Calculated properties

1. η-AuSn$_4$ in No. 68, +0.8% (010) biaxial strain: GGA-PBE volume 26.2 A^3/atom [observed: unstrained AuSn4 (Aea2): volume = 24.84 Å³/atom (diffraction)]
2. hexagonal AuCuSn$_2$ in No. 187, +0.8% (0001) biaxial strain: GGA-PBE density of electronic states g(E) within roughly 0.2 eV on either side of the Fermi level 0.361 states/eV per atom, strain energy per atom 0.967 meV/atom, average of the two in-plane principal stresses (tension taken as positive) 1.006 GPa